Compound; Symmetry; Case; Theory; Mean atomic volume [Å³/atom]; observed
SnPbGe₄Si₁₀; Amm2; -0.75% equibiaxial strain in (010); r2SCAN; 22.3; -
ordered Ga₀.₃₇₅Al₀.₆₂₅As; Cm; [001] axis strained uniaxially by +0.75%; PET-MAD-S 1.6+D3(BJ) (machine-learned potential); 22.6; -
Ru₈Ge; I4/mmm; -; PBEsol; 13.5; -
ordered W₀.₅Mo₀.₅S₀.₅Te₁.₂₅Se₀.₂₅; Cm; +1.5% equibiaxial strain in (001); rev-vdW-DF2; 23.9; -
ScTi₂VO₆; R3; R3 chemical order, 88% hetero-pairs; PET-OMat-S (machine-learned potential); 11.1; -
CaGeS₂; Fd3̄m; -; PBEsol; 21.1; -
Hf₂SnO; Cc; -; LDA; 17.3; -
Na2NiO2; Immm; -; r2SCAN; 12.1; Na2NiO2 (Cmc21): volume = 11.84 Å³/atom (diffraction)
Y₂Ga₂Se; R3̄m; -; LDA; 21.0; -
ordered TaMo₀.₅W₀.₅SiC₃; Cm; +1.2% equibiaxial strain in (001); HSE06; 12.4; -
Ni₃AgSb₂Bi; Cm; [001] axis strained uniaxially by +0.75%; PBEsol; 17.7; -
Sc₂Zn₅Ga; Amm2; -; r2SCAN; 16.2; -